Compound & Symmetry & Case & Theory & Calculated smallest direct gap [eV] & experiment \\
\hline
Al5 As3 Bi2 & No. 160 & - & PBE0 & 1.159 & - \\
Cl3 Mg1 Rb1 & No. 221 & - & HSE06 & 6.029 & - \\
B1 Ga1 In2 P4 & No. 25 & - & HSE06 & 1.469 & - \\
S3 Se1 Sn2 & No. 2 & -0.8% biaxial strain in the (100) plane & rVV10 & 0.617 & - \\
Cl6 Cs2 Li1 Sc1 & No. 225 & - & LDA & 3.729 & - \\
P2 Pt1 & No. 205 & on the lattice of PtAs2 & HSE06 & 1.583 & - \\
In1 N6 Sc2 Y3 & No. 12 & +1.2% uniaxial strain along [010] & HLE17 & 1.126 & - \\
Ga1 O4 V1 & No. 63 & on the lattice of AlVO4 & HSE06 & 4.845 & - \\
I1 P1 Te1 & No. 156 & - & LDA (VWN) & 0.863 & - \\
NaGaO2 & R-3m & +3% biaxial strain in the (0001) plane, other dimensions held & DD-RSH-CAM & 6.495 & - \\
chalcopyrite MgSiP2 & - & +0.75% shear strain between [100] and [001] & DSH & 2.199 & unstrained MgSiP2 (I-42d): band gap = 2.2 eV \\
Ba3Be3AsP2H3 & R3 & - & PBE0 & 3.338 & - \\